DFT results

β-trigermanium tetranitride (P6_3/m), -1.2% biaxial strain in the (0001) plane by DFT (PBEsol) => calculated smallest direct gap 2.204 eV
ZnSnO3 (zinc tin trioxide) (R-3), on the lattice of ZnGeO3 by DFT (PBE) => calculated smallest direct gap 2.228 eV; vs measured: unstrained ZnSnO3 (R-3): optical gap = 3.7 eV (at an unstated temperature, by optical absorption)
NaMgAs (P4/nmm), at 1 GPa by WC => calculated smallest direct gap 1.106 eV
Ca3P2 (tricalcium diphosphide) (P-3m1), +2% uniaxial strain along [11-20], other dimensions held by GW (G0W0@PBE) => calculated smallest direct gap 2.581 eV
Mn3O4 (trimanganese tetroxide) (Fdd2) by DFT (r2SCAN) => calculated smallest direct gap 1.119 eV
AgTaO3 (silver tantalate) (Pm-3m), -3% biaxial strain in the (001) plane, other dimensions held by HSE06@PBE => calculated smallest direct gap 4.063 eV
LaYO3 (lanthanum yttriate) (P3m1), +2% biaxial strain in the (0001) plane by GW (G0W0@PBE) => calculated smallest direct gap 5.896 eV
Sc2GeSiO7 (Cm), +2.4% biaxial strain in the (010) plane, other dimensions held by DFT (PBE) => calculated smallest direct gap 4.290 eV
Sn2PtS3Se3 (Cm), +2.4% biaxial strain in the (001) plane by rVV10 => calculated smallest direct gap 0.508 eV
CsScCl4 (P4_2/nmc) by hybrid DFT (HSE06) => calculated smallest direct gap 6.218 eV
ordered Mg0.5Zn0.5O (Cm), +1% biaxial strain in the (100) plane by DFT (PBEsol) => calculated smallest direct gap 1.926 eV; vs measured: Mg0.5Zn0.5O (alloy, P63mc): band gap = 4.5 eV (film)
ordered Ba0.8Ca0.2ZrO3 (Cmmm), +2% uniaxial strain along [001], other dimensions held by DFT (PBE) => calculated smallest direct gap 3.237 eV